Calculations on ordered Sn0.5Si0.5O2 (space group P21/c, #14) (under uniaxial strain of +2% in the [100] direction) with TPSS yield a calculated electronic band gap of 2.05 eV. With LAK, we obtain for NbW6 (space group C2/m) an electronic density of states near the Fermi level (within about 0.2 eV) of 0.332 states/eV per atom. Calculations on rhombohedral potassium niobium oxide (biaxial ε∥ = -1%, (0001) plane) with GW (G0W0@PBEsol) yield a calculated minimum vertical band gap of 4.962 eV. Calculations on NbWMo2 (space group Cmm2) (-1.5% uniaxial strain along [100]) with DFT (PBE) yield an electronic density of states near the Fermi level (within about 0.2 eV) of 0.479 states/eV per atom, a mean magnitude of the group velocity on the Fermi surface of 6.995 10⁵ m/s, an E(ε) − E(0) of 4.493 meV atom⁻¹ and a uniaxial stress σ (positive in tension) of -5.813 GPa. Calculations on Cd2Co3O5 (space group I-4m2, #119) with DFT (PBE) yield a net magnetization of 0.87 μB per atom. Calculations on RuPt (space group P4/mmm, #123) with r2SCAN+rVV10 yield an electronic density of states near the Fermi level (within about 0.2 eV) of 1.321 states/eV per atom and a mean magnitude of the group velocity on the Fermi surface of 5.064 10⁵ m/s. Calculations on ZrSnTe (space group P4/nmm, #129) (at the lattice parameters of ZrGeTe) with MACE-MPA-0 (machine-learned potential) yield a bulk elastic modulus of 169 GPa. With MACE-MPA-0 (machine-learned potential), we obtain for NaO4I (space group F-43m, #216) a formation energy from the elements of -0.62 eV atom⁻¹. As measured, NaO4I (I41/a) has a formation enthalpy of -429.3 kJ/mol (298.15 K). Calculations on Ca3Zr3Sn2C2 (space group P-4m2, #115) with SCAN yield an electronic density of states near the Fermi level (within about 0.2 eV) of 0.485 states/eV per atom. Calculations on WCrO4 (space group Immm, #71) with PET-OMat-S (machine-learned potential) (remark: doubtful: it relaxed to a cell whose proportions differ from the given one's by over 8%) yield a Voigt–Reuss–Hill shear modulus of 100.0 GPa, a Young's modulus (Voigt–Reuss–Hill average) of 258.2 GPa, a Poisson's ratio (Hill) of 0.290, a longitudinal acoustic velocity (polycrystalline average) of 6.786 km s⁻¹, a transverse acoustic velocity vT in polycrystalline form of 3.688 km s⁻¹ and a Debye characteristic temperature from elastic data of 546.2 K. Calculations on Cu3Au-type Pt3Pb with SCAN (remark: doubtful) yield a mean magnitude of the group velocity on the Fermi surface of 3.266 10⁵ m/s. With DFT-LDA, we obtain for PdNi3 (space group Pmmm, #47) a net magnetization of 0.54 μB per atom. As measured, Ni0.75Pd0.25 (alloy, Fm-3m) has a saturation moment per atom of 0.59 μB. With DFT-LDA, we obtain for ordered MoSe0.25S1.75 (space group Cm, #8) a mh* (harmonic average over directions) of 0.730 m_e. Calculations on RuNbN2 (space group P2/m, #10) with DFT-LDA yield an average nearest-neighbor distance at the 6-coordinate Ru site of 2.125 angstrom. With MACE-MPA-0 (machine-learned potential), we obtain for TaCrN2 (space group P-6m2, #187) a formation energy from the elements of -0.68 eV atom⁻¹. With DFT (PBEsol), we obtain for cuprous chromite (space group C2/m, #12) (under uniaxial strain of +1.6% in the [001] direction) (remark: doubtful) a mh* (harmonic average over directions) of 2.625 m_e. Calculations on Cs2HgSe (space group Fm-3m, #225) with DFT (PBEsol) yield a calculated electronic band gap of 1.65 eV. With SevenNet-l3i5 (machine-learned potential), we obtain for W2Mo5 (space group C2/m, #12) (under uniaxial strain of -1.5% in the [001] direction) an E(ε) − E(0) of 1.768 meV atom⁻¹ and a uniaxial stress σ (positive in tension) of -2.351 GPa. Calculations on CaZrCd4Sb4 (space group P2/m, #10) (biaxial ε∥ = -1%, (001) plane) with DFT (PBEsol) yield an E(ε) − E(0) of 1.438 meV atom⁻¹ and an average in-plane normal stress (+ tensile, − compressive) of -0.741 GPa. Calculations on PbSnSeTe (space group P4/mmm) (-3% biaxial strain in the (001) plane, other dimensions held) with revTPSS yield a calculated electronic band gap of 0.00 eV. With r2SCAN meta-GGA, we obtain for TeMoO6 (space group P21/m, #11) (at the lattice parameters of WMoO6) a calculated electronic band gap of 0.00 eV. Calculations on double perovskite Ca2CoReO6 with PBE+U yield a unit-cell parameter a of 5.406 angstrom, a lattice parameter b of 5.644 angstrom, a c-axis length of 9.434 angstrom and an angle β between the conventional lattice vectors a and c of 124.7 degrees. Calculations on Ga3Al3N4P2 (space group Cm, #8) (biaxial ε∥ = -3.6%, (001) plane) with DFT (PBEsol) yield a calculated electronic band gap of 0.00 eV. Calculations on HfCu (space group Pm-3m) with DFT (PBEsol) yield a bulk elastic modulus of 142 GPa.